compound	space group	case	theory	remark	calculated band gap [eV]	measured
Mg3Zn2S5	I4/mmm	-	HSEsol	-	1.63	-
orthorhombic bismuth tungstate	No. 41	-1.6% uniaxial strain along [001]	DFT (PBEsol)	-	1.85	-
TaNbW2Se8	P-6m2	-	DFT (LDA)	-	0.00	-
GeSi5C5Sn	P3m1	+2.4% biaxial strain in the (0001) plane, other dimensions held	DFT (LDA)	-	0.00	-
rutile-type vanadium(II) fluoride	-	+1% biaxial strain in the (001) plane	HSE03	-	2.73	-
rhombohedral Al2AsP	No. 160	-	hybrid DFT (HSE06)	-	2.07	-
tetragonal Sn3CdPb2Te6	No. 123	+1% uniaxial strain along [110]	revTPSS	-	0.00	-
tetragonal copper(II) selenide	No. 129	-1.5% uniaxial strain along [100]	DFT (LDA)	-	0.00	-
trigonal HgCdS2	No. 156	-	DFT (r2SCAN)	-	0.60	-
monoclinic Co4SrBa3O12	No. 6	no spin	DFT (PBEsol)	-	0.00	-
monoclinic Ni2Pt2GeSi3	No. 6	+1% uniaxial strain along [100]	DFT (PBEsol)	-	0.00	-
cubic InPdCs	No. 216	at 1.5 GPa	DFT (PBE)	-	0.00	-
rhombohedral Ba3AsPO8	No. 160	+1.5% uniaxial strain along [0001]	DFT (r2SCAN)	-	5.16	-
Zn4S3Se	P3m1	-	HSE06@PBE	-	2.71	-
monoclinic CuInH2O2	No. 5	-	DFT (LDA)	-	0.00	-
1T-titanium diselenide	-	-	PBE+rVV10L	-	0.00	band gap 0.08 eV (1T, normal state (1x1x1), 300 K, ARPES)
TiZr3Se4Te4	-	2D sheet	PBE+SOC	-	0.00	-
monoclinic Sn3GeSi2N8	No. 6	-	PBE0@PBE	-	3.19	-
AgBiV4O12	P-1	-	HSE03	-	2.49	-
8H-silicon carbide	No. 186	+3% biaxial strain in the (10-10) plane, other dimensions held	DFT (PBE)	-	1.50	unstrained SiC (8-layer polytype, P63mc): band gap 2.8 eV (optical)
trigonal TiHfS4	No. 164	-2% biaxial strain in the (0001) plane	optB88-vdW	doubtful: the gap is so narrow that the bands may be crossed or inverted	0.14	-
orthorhombic TiHf3N4	No. 25	-1.5% uniaxial strain along [001]	DFT (PBE)	-	0.00	-
InSbSeTe2	-	sheet	LAK	-	0.91	-
trigonal ZnMgO2	No. 156	-1.5% uniaxial strain along [0001]	revPBE	-	1.90	Mg0.5Zn0.5O (alloy): band gap 4.5 eV (film, metastable solid solution)
ilmenite MnCoO3	-	-	SCAN	-	1.04	-
tetragonal niobium pentoxide	No. 139	-	DFT (r2SCAN)	-	1.41	Nb2O5 (amorphous): band gap 3.4 eV
trigonal AlGa5N6	No. 156	-	DFT (PBEsol)	-	2.14	-
tetragonal Ti2NaCP	No. 99	-	DFT (PBE)	-	0.00	-
rhombohedral CdSiN2	No. 160	-	PBE0	-	1.12	-
rhombohedral Cs2ClBr	No. 166	-	DFT (LDA)	-	4.03	-
orthorhombic GaCuCl4	No. 65	at 8 GPa	hybrid DFT (HSE06)	-	1.86	-
Ga4Se3S	P3m1	-1.5% biaxial strain in the (0001) plane	HSE06@PBE	-	1.99	-